Computed values

Sn2Ge2S4TeSe3, sheet by PBE+D3(BJ) => DOS within ~0.4 eV of EF 0.160 states/eV per atom
Pb3GeSn2 (Imm2), (010) surface, 20.9 Å film by DFT (PBEsol) => vacuum work function 4.3 eV
K4Br3Cl (Pm-3m) by DFT (r2SCAN) => volume 35 A^3/atom
Cu3NbSe2S2 (Cmm2), neutral copper vacancy (site 2 of 2), simulation box of 32 atoms by DFT (PBEsol) => average displacement of first-nearest-neighbor atoms away from the defect site 0.016 Å, maximum host-atom displacement Δr_max 0.086 Å
ordered Al0.5Ga1.5NP (P3m1) by PET-OMAD-S (machine-learned potential) => elastic stiffness c44 47.05 GPa, highest Gamma-point phonon wavenumber of the calculated cell 668.2 cm-1
Nb3CN2 (P-6m2) by DFT (PBE) => DOS within ~0.2 eV of EF 0.415 states/eV per atom, Hill-averaged shear modulus GH 182.8 GPa, Young's modulus E in the Hill approximation 454.9 GPa, elastic stiffness c11 528.6 GPa, elastic stiffness c12 196.1 GPa, elastic stiffness c13 118.2 GPa
beta-Si3N4 (0001), thickness t = 5.9 Å by DFT (r2SCAN) => ionisation energy 6.4 eV
WMo2Si6 (C222), neutral Mo-on-W antisite, 36-atom cell, from the pure elements by DFT (PBE) (remark: doubtful: it includes the strain energy of another functional's geometry) => E_form -0.6 eV
YScInN3 (yttrium scandium indium nitride) (I4mm) by DFT (PBEsol) (remark: doubtful) => CBM effective mass 0.28 m_0
orthorhombic Ni2Si (100), thickness t = 10.0 Å by DFT (r2SCAN) => vacuum work function 4.7 eV [experimental value: Ni2Si (Pnma): work function 4.9 eV]
MgTaN2, (110) film, about 9 Å thick ({100} on the underlying cubic axes) by DFT (r2SCAN) => DOS within ~0.2 eV of EF 0.159 states/eV per atom
Al3As2Sb (100) (Imm2), thickness t = 6.2 Å by PBEsol+D3(BJ) (remark: doubtful: it includes the strain energy of another functional's geometry) => surface energy σ 1.0 J/m^2
ordered Mg0.4Hg0.4Zn0.2Te (010) (Cm), thickness t = 9.0 Å by WC => ionisation energy 5.3 eV
zinc blende CdO (110), thickness t = 7.2 Å by DFT (PBEsol) => ionisation energy 5.8 eV
YPbPS (110) (P4/mmm), thickness t = 11.6 Å by rev-vdW-DF2 (remark: doubtful) => DOS within ~0.2 eV of EF 0.074 states/eV per atom
ZnS (zinc sulfide) (P42/mnm), neutral zinc vacancy, simulation box of 32 atoms by revPBE (remark: doubtful: the moment doesn't fit the electron count, so bands are partly filled on this k-mesh) => calculated widest gap in the density of states around EF 2.803 eV, calculated energy gap between occupied and unoccupied states 0.000 eV [experimental value: undoped ZnS (β, F-43m): band gap 3.6 eV (0 K)]
BiSbSeTe2 (Pm) by PBE+D3(BJ) => mean layer spacing 9.868 Å
rutile HfO2 (P42/mnm), (001) surface, 8.1 Å film by HSE06@PBE => electron affinity 1.7 eV [experimental value: HfO2 (phase not stated): electron affinity 2.7 eV]
ZnNi3O4 (zinc nickel oxide) (R-3m), neutral zinc vacancy, simulation box of 32 atoms by DFT (r2SCAN) (remark: doubtful: the moment doesn't fit the electron count, so bands are partly filled on this k-mesh) => net spin magnetic moment per cell 1.587 μ_B, largest local spin magnetic moment μ_spin 1.614 μ_B
TaTi3Si4 (tantalum titanium silicide) (Pmmm), neutral hydrogen in an interstitial position, pure-element reservoirs, 32-atom supercell by PET-OMat-S (machine-learned potential) => E_form 0.5 eV
ordered Ta1.5Nb0.5O5 (Pm), fluorine on the oxygen site (site 8 of 10), 10% F-doped by DFT (r2SCAN) (remark: doubtful: the moment doesn't fit the electron count, so bands are partly filled on this k-mesh) => net spin magnetic moment per cell 0.626 μ_B, largest local spin magnetic moment μ_spin 0.262 μ_B
As3Sb3Se4Te5, ultrathin sheet by hybrid DFT (HSE06) (remark: doubtful) => ionisation energy 4.9 eV
ordered HfS0.5Se1.5 (Pm), ultrathin sheet, N = 2 layers by r2SCAN+D3(BJ) (remark: doubtful) => electron affinity 5.1 eV
B27 TiSi by DFT (PBE) => DOS within ~0.2 eV of EF 0.285 states/eV per atom
Zn3S2Se (R3m), neutral sulfur on the selenium site, pure-element reservoirs, 24-atom supercell by MACE-MPA-0 (machine-learned potential) => E_form -0.2 eV
ordered W0.5Mo0.5O3 (Cmm2) by LAK (remark: doubtful: it includes the strain energy of another functional's geometry) => heat of formation -2.3 eV/atom
ordered Hf0.5Ti0.5O2 (110) (Pmc21), thickness t = 10.7 Å by DFT (PBEsol) => ionisation energy 7.4 eV
rutile-type RuO2 (001), thickness t = 15.5 Å by DFT (r2SCAN) => DOS within ~0.2 eV of EF 0.431 states/eV per atom
Nb2MoN3 (niobium molybdenum nitride) (P-6m2), carbon on the nitrogen site (next to 3 Mo and 3 Nb), sublattice concentration 1/12 by DFT (PBEsol) => substitutional energy 0.6 eV
CoNi3Si8 (cobalt nickel silicide) (Pm-3m), neutral nickel vacancy, pure-element reservoirs, 24-atom supercell by PW91 => E_form 2.4 eV
KNbO3 (potassium niobium oxide) (Pm), rhenium on the niobium site, +2.25% biaxial strain in the (001) plane, 1/6 doping by DFT-LDA => cell parameter along the b axis 4.036 Å, lattice parameter c 4.036 Å, ΔV/V (per-atom volumes) -0.270 %
PdF2 (Pa-3) by DFT (PBEsol) => volume 12 A^3/atom [experimental value: PdF2 (P42/mnm): volume 13.64 Å³/atom (diffraction)]